Compound	Space group	System	lab value	Method	Result
Ti2VGa	F-43m, No. 216	(331) slab	-	r2SCAN	surface energy γ 1.86 J/m^2
ordered ZnSn0.5Si0.5N2	Pc, No. 7	-	-	r²SCAN+rVV10	ΔHf -0.58 eV atom⁻¹
Co3Ni	I4/mmm, No. 139	j: 0.45, double counting: fixed, bands: pbesol, kelvin: 600	-	PBEsol+DMFT at 600 K with J = 0.45 eV and a fixed double counting, paramagnetic	paramagnetic DMFT band gap 0.0 eV; DFT+DMFT mass enhancement factor 1.72; Sommerfeld coefficient γ per formula unit from DMFT 44.9 mJ/(mol K²); maximum single-axis long-lived local moment of the paramagnetic phase from DMFT 0.45 μ_B; largest equal-time local moment ⟨m_z²⟩^(1/2) from dynamical mean-field theory (DMFT) 1.46 μ_B
Ba2CuTe3	P2_1/c, No. 14	-	-	r2SCAN	ΔHf -1.42 eV atom⁻¹
CaMg3Te4	R-3m, No. 166	-	-	r²SCAN+rVV10	G 32 GPa; E-modulus 78 GPa
GeSe3S	Pmmn, No. 59	-	-	r²SCAN+rVV10	cell volume per atom 24.4 A^3/atom
BaZnGe3	Pnma, No. 62	-	-	r2SCAN	calculated bandgap 0.00 eV
YIn2N3	Pnma	-	-	r2SCAN	cell volume per atom 16.1 A^3/atom
NiAuSn2Bi4	P3m1, No. 156	ISPIN = 1	-	r²SCAN+rVV10	calculated bandgap 0.00 eV
Bi2VTe5	P-1, No. 2	-	-	r²SCAN+rVV10	cell volume per atom 32.5 A^3/atom
LaYTa2O8	C2	-	-	r2SCAN	G 67 GPa; E-modulus 175 GPa
Mg5CrAs4	Pm, No. 6	-	-	r²SCAN+rVV10	largest site-resolved magnetic moment 3.50 μ_B; saturation magnetisation μ_0M_s 0.23 T; magnitude of the spin polarisation of the Fermi-level density of states 100 %; magnetic energy difference ΔE = E_other − EFM (lowest-energy other order) 14.8 meV per magnetic atom
ScHg2Sn	I4/mmm	-	-	r²SCAN+rVV10	theoretical density 9.98 g/cm3; decomposition energy (negative if stable) 99 meV per atom; cohesive energy (E_coh) 2.56 eV atom⁻¹; N(EF) 0.39 per eV per atom
VO2(M1)	-	-	density = 4.65 g/cm³ (specific gravity)	r²SCAN+U	theoretical density 4.66 g/cm3; decomposition energy (negative if stable) -17 meV per atom
Ga2RuO6	P321, No. 150	-	-	r2SCAN	ΔHf -1.48 eV atom⁻¹
Na2CuNiF6	P2_1/c, No. 14	element: Na	-	r2SCAN	E_hull after complete Na extraction 18 meV per atom
Au2Sc2SnS4	Amm2, No. 38	-	-	r²SCAN+rVV10	cell volume per atom 22.1 A^3/atom
cubic Y2O3	Ia-3	-	-	a fit to the RPA's screening (on r²SCAN's bands)	inverse range of the dielectric screening 1.38 Å⁻¹
CeBi3Ir4O14	R-3m, No. 166	(10-14) slab	-	r2SCAN	surface energy γ 1.29 J/m^2
KFeO2	P31c, No. 159	-	-	HSE06	calculated minimum direct band gap 3.65 eV
La5Cu4GaAl15	P1	-	-	r2SCAN	G 55 GPa; E-modulus 135 GPa
YCuGa4	Cmcm, No. 63	-	-	r2SCAN	cell volume per atom 17.4 A^3/atom
Th2Pt2Cd	P4/mbm	-	-	r2SCAN	cell volume per atom 24.0 A^3/atom
NaNbF6	Fm-3m	-	-	AFQMC on the volume (with the RPA's size correction)	V0 (AFQMC) 17.93 A^3/atom; ΔV/V (AFQMC − DFT) -1.5 %
LaMnCoSi2	P4/nmm, No. 129	(103) slab	-	r2SCAN	surface energy γ 1.30 J/m^2
NbWFe4	P6_3mc, No. 186	-	-	r2SCAN	incompressibility 198 GPa
Rh2ZrS5	P-3m1, No. 164	-	-	r²SCAN+rVV10	theoretical density 4.63 g/cm3; decomposition energy (negative if stable) 176 meV per atom; cohesive energy (E_coh) 5.03 eV atom⁻¹
B-V2O5	C2/c	-	V2O5 (Pmmn): bulk modulus = 50 GPa	r²SCAN+U	incompressibility 135 GPa
Bi6Fe4O15	P1, No. 1	-	-	r²SCAN+U	theoretical density 7.82 g/cm3; decomposition energy (negative if stable) 48 meV per atom
Bi4Te5	C2/m, No. 12	-	Bi4Te5 (P-3m1): formation enthalpy = -149.2 kJ/mol (powder, 298 K, EMF of concentration cells)	r²SCAN+rVV10	ΔHf -0.23 eV atom⁻¹
CaTaWC	Amm2, No. 38	-	-	r2SCAN	cell volume per atom 20.0 A^3/atom
GaGe14Sb	F-43m, No. 216	-	-	r2SCAN	cell volume per atom 23.6 A^3/atom